According to r2SCAN, orthorhombic ZrTi2C in #59 has a volume of 15.6 Å³ per atom. Experimentally, CaSO4 (Cmcm) has a volume of 12.72 Å³/atom (diffraction). According to r2SCAN, trigonal CaSO4 in #152 has a volume of 12.5 Å³ per atom. Measurements on Sr2VO4 (I4/mmm) find a volume of 13.22 Å³/atom (diffraction). At the r2SCAN+U level, alpha-Sr2VO4 in I4/mmm shows a volume of 13.3 Å³ per atom. At the r2SCAN level, tetragonal ZnSiN2 in #92 shows a volume of 10.6 Å³ per atom. At the r2SCAN+U+rVV10 level, orthorhombic CoWO3(SeO4) in #36 shows a volume of 12.7 Å³ per atom. According to r2SCAN+rVV10, VCoSb in F-43m has a volume of 16.2 Å³ per atom. According to r2SCAN, monoclinic SrNb2O5 in #10 has a volume of 13.2 Å³ per atom. At the r2SCAN level, cubic Nb6VGe in #200 shows a volume of 17.1 Å³ per atom. At the r2SCAN level, rhombohedral ordered Sn0.25Ge0.25Si0.5 in #155 shows a volume of 25.1 Å³ per atom. According to r2SCAN, tetragonal Hf3O4 in #119 has a volume of 11.9 Å³ per atom. At the r2SCAN level, monoclinic Y2RuO6 in #5 shows a volume of 12.9 Å³ per atom. At the r2SCAN level, Y3WN5 in P-43m shows a volume of 15.2 Å³ per atom.